At the PET-OMat-S (machine-learned potential) level, Cr2N5Nb2Zr [Imm2] (remark: not the ground state) shows a lowest zone-center optical phonon frequency (negative if imaginary) of -173.5 1/cm.
According to DFT-LDA, Li2NaPb [Fm-3m] has a stiffness matrix element C44 of 28.56 GPa, a polycrystalline Poisson's ratio ν (Hill average) of 0.225, a longitudinal sound speed in the polycrystalline material of 3.248 km/s, a polycrystalline transverse sound velocity of 1.934 km/s and a ΘD (elastic) of 235.1 K.
At the GGA-PBEsol level, ordered MnS0.5Se0.5 [P3m1] (remark: doubtful) shows a formation energy of -0.3 eV atom⁻¹.
According to MACE-MPA-0 (machine-learned potential), ClHLi2Se [Imma] has a ΘD (elastic) of 199.5 K.
According to optB88-vdW, ordered ScGa0.5Al0.5O3 [Cm] (ε_[100] = +1.5%, uniaxial) has an electron effective mass of 0.61 m₀.
At the MACE-MPA-0 (machine-learned potential) level, glaserite-type K1.5Na0.5SeO4 (ε_[1-100] = -1.5%, uniaxial) shows an E_strained − E_unstrained of 0.522 meV atom⁻¹ and an axial stress under uniaxial loading (tensile positive) of -0.660 GPa.
According to DFT-LDA, ordered W0.5Mo0.5Si2 [C2/m] has a volume per atom of 13 Å³ per atom.
At the rev-vdW-DF2 level, ordered MnPS1.5Se1.5 [R3] shows a largest local magnetic moment (spin contribution) of 4.141 μ_B. Experiment gives MnPS1.5Se1.5 (alloy, layered rhombohedral, MnPSe3 type, R-3) an ordered moment of 4.37 μB (for Mn, 15 K, neutron magnetic PDF).
At the PBE+D3(BJ) level, ordered Cd0.5Mg0.5Te [P3m1] shows a volume per atom of 34 Å³ per atom.
According to r2SCAN+rVV10, F4In2Mn [I4/mmm] has a formation energy of -2.2 eV atom⁻¹.
According to GGA-PBEsol, La2Pd2SnZn [Pc] ((100) plane strained biaxially by -2.4%) has a unit cell dimension a of 6.156 angstrom, a cell length b of 5.725 angstrom, a c of 8.398 angstrom, a density of 8.281 g/cm3, a mean NN distance of 2.675 angstrom and a minimum first-shell coordination distance d_min of La of 2.891 angstrom.
At the r²SCAN level, kappa-Al2O3 ((010) plane strained biaxially by +2.4%) shows an electron effective mass of 0.38 m₀.